Computed values

When TaSi3Ge4 (P-43m) is calculated with GGA-PBEsol, the volume is 22.6 Å3/atom.
We ran rMS-RPBEl on ZrSnSe4 (P-1) and found that its density of states within about 0.4 eV of the Fermi energy is 0.276 states/eV per atom.
When BaBrI (P-62m) is calculated with r²SCAN, the bulk modulus B is 28 GPa.
When triclinic CuWO4 is calculated with PBE0-1/3 (remark: not the ground state), the calculated energy gap between occupied and unoccupied states is 4.856 eV and the largest atomic spin magnetic moment is 0.821 μB. In the lab, it shows an ordered moment of 0.67 μB (for Cu).